Calculated properties

Within DFT (PBEsol), trigonal MnVAs$_2$ in P-3m1 is found to have a total magnetic moment per atom of 0.70 Bohr magnetons per atom.

A sheet of NiPO3 (on the lattice of TiPO3) was studied in r2SCAN meta-GGA, where its total magnetic moment per atom equals 0.40 Bohr magnetons per atom.

tetragonal V$_2$AlO$_4$ in I4$_1$/amd was studied in DFT-LDA, where its total magnetic moment per atom equals 0.00 Bohr magnetons per atom.

orthorhombic FeCoPtNi in Pmmm (+0.8% uniaxial strain along [001]) was studied in DFT (PBEsol), where its total magnetic moment per atom equals 1.40 Bohr magnetons per atom. In experiments on unstrained Fe0.25Co0.25Ni0.25Pt0.25 (alloy, Fm-3m), the saturation moment per atom is 1.464 μB (magnetization isotherm at 50 K).

Within LAK, Fe3Mn6GeSi2 in P-3m1 (-2.25% biaxial strain in the (0001) plane, other dimensions held) is found to have a total magnetic moment per atom of 1.85 Bohr magnetons per atom.

Within r2SCAN+rVV10, monoclinic Co$_6$Pd in C2/m (-3% biaxial strain in the (100) plane) is found to have a total magnetic moment per atom of 1.60 Bohr magnetons per atom.

Within r2SCAN meta-GGA, perovskite sodium nickel trifluoride is found to have a total magnetic moment per atom of 0.00 Bohr magnetons per atom. As measured, NaNiF3 (phase not stated) has a saturation moment per atom of 0.0118 μB (in a saturating field, 77 K, weak ferromagnetic moment of canted antiferromagnet).

monoclinic Ni$_3$Fe in C2/m (-0.5% biaxial strain in the (001) plane) was studied in revPBE, where its total magnetic moment per atom equals 1.18 Bohr magnetons per atom. Experimentally, unstrained Ni3Fe (Cu3Au type, Pm-3m) has a saturation moment per atom of 1.2 μB (0 K, ordered state).

orthorhombic KCr$_2$O$_4$ in Pnma was studied in PBE+U, where its total magnetic moment per atom equals 0.71 Bohr magnetons per atom.

rhombohedral CrCdTe$_2$ in R3m was studied in BLYP, where its total magnetic moment per atom equals 1.00 Bohr magnetons per atom.

rhombohedral CaLa$_2$VO$_6$ in R-3 was studied in r2SCAN meta-GGA, where its total magnetic moment per atom equals 0.10 Bohr magnetons per atom.

Within vdW-DF-C09, SrRuO3 in I4/mcm is found to have a total magnetic moment per atom of 0.26 Bohr magnetons per atom. Experimentally, SrRuO3 (orthorhombic) has a saturation moment per atom of 0.28 μB (low temperature).